Calculated properties

When NaSbTe2 (alloy, Fm-3m) is measured, the band gap is 0.47 eV. Within M06-SX, NaSbTe2 [R-3m] is found to have a computed direct band gap of 1.709 eV. Ga2AlSb2As [Imm2] was studied in DFT (r2SCAN), where its density equals 5.008 g/cm³, its average nearest-neighbor distance equals 2.530 angstrom, its a-axis length equals 4.233 angstrom, its lattice parameter b equals 12.70 angstrom, its c-axis lattice parameter equals 5.980 angstrom and its avg. NN distance at the Sb site (4 neighbors) equals 2.647 angstrom. Within MS2, InGa2AsSb2 [P3m1] (biaxial ε∥ = -1.2%, (0001) plane) is found to have a density of states N(E) averaged over approximately EF ± 0.2 eV of 0.067 states/eV per atom. Experimentally, CuGeO3 (Pmma) has a volume of 11.95 Å³/atom (diffraction). Within rVV10, orthorhombic copper metagermanate (remark: not the ground state) is found to have a cell volume per atom of 12.3 Å^3/atom. SrCaIr2Fe2Ge4 [C222] was studied in DFT (PBEsol) (remark: doubtful: it relaxed to a cell whose proportions differ from the given one's by over 8%), where its K0 equals 108 GPa. NOBrF4 [I4cm] (under 3 GPa) was studied in HSE06+D3, where its cell volume per atom equals 13.6 Å^3/atom. HfTi2Hg3 [P4/mmm] was studied in PET-OMat-S (machine-learned potential), where its Voigt–Reuss–Hill shear modulus equals 29.86 GPa, its E_Hill equals 81.94 GPa, its c11 equals 117.7 GPa, its c12 equals 99.57 GPa, its c13 equals 103.5 GPa and its c33 equals 113.6 GPa. Within DFT (r2SCAN), Zr2HfN3 [Immm] is found to have an e-ph coupling constant of 0.846 and an electron mean free path (EMFP) at 300 K of 4.625 nm. Within DFT (PBEsol), Ti3InN [Pmmm] is found to have a density of states N(E) averaged over approximately EF ± 0.2 eV of 0.735 states/eV per atom, a Voigt–Reuss–Hill shear modulus of 59.51 GPa, an E_Hill of 156.1 GPa, a ħω_p (directional average) of 2.839 eV, a directionally averaged resistivity–mean free path product of 15.30 10⁻¹⁶ Ω m² and a Poisson's ratio (Voigt–Reuss–Hill average) of 0.311. half-Heusler TiIrAs [F-43m] was studied in DFT (r2SCAN) (remark: without LO-TO splitting), where its highest optical phonon frequency at Γ equals 257 cm^-1. SnSiGe2 [P-4m2] was studied in HSEsol, where its computed direct band gap equals 0.658 eV. Within hybrid DFT (HSE06), Co2AlSi2 [P-3m1] is found to have a computed electronic band gap of 0.00 eV. Within hybrid DFT (HSE06), NaInSnF6 [P312] (remark: without LO-TO splitting) is found to have a highest optical phonon frequency at Γ of 556 cm^-1. Within DFT (PBEsol), K2CdCl2Br2 [I4/mmm] is found to have a K0 of 21 GPa. ZrSSe [P21/m] was studied in r2SCAN+rVV10, where its softest optical mode frequency at q = 0 (negative if unstable) equals 68.21 cm^-1. Nb2W5 [R-3m] was studied in OFR2, where its density of states N(E) averaged over approximately EF ± 0.2 eV equals 0.411 states/eV per atom. Within DFT (r2SCAN), NbRuPdCu [Pmmm] is found to have a formation energy per atom of -0.23 eV/atom. Within HSE12s, ScIn2AlN4 [Cmmm] is found to have a computed direct band gap of 2.369 eV. Ni2AuCd [P4/mmm] (+1% uniaxial strain along [100]) was studied in HSEsol+SOC, where its density of states N(E) averaged over approximately EF ± 0.2 eV equals 0.307 states/eV per atom and its average Fermi velocity equals 6.613 10⁵ m/s. ScPdGa [P-6m2] was studied in DFT (PBEsol), where its K0 equals 113 GPa. TiNbMoSi [P4mm] (on the lattice of TiNbMoGa) was studied in MS0, where its density of states N(E) averaged over approximately EF ± 0.2 eV equals 0.703 states/eV per atom and its average Fermi velocity equals 3.293 10⁵ m/s. Sr3PdAs4 [Immm] (+2.4% biaxial strain parallel to (001), zero out-of-plane strain) was studied in DFT (r2SCAN), where its average nearest-neighbor distance equals 2.796 angstrom, its shortest Pd–neighbor distance in the first coordination shell equals 2.534 angstrom and its longest Pd–X distance (X = first-shell neighbor) equals 2.534 angstrom. Within hybrid DFT (HSE06), Ag4O3 [I41/amd] is found to have a cell volume per atom of 16.4 Å^3/atom. Within r2SCAN+SOC, ZrCu2Hg [Fm-3m] (at the lattice parameters of ZrCu2Zn) is found to have a density of states N(E) averaged over approximately EF ± 0.2 eV of 0.294 states/eV per atom and an average Fermi velocity of 5.819 10⁵ m/s.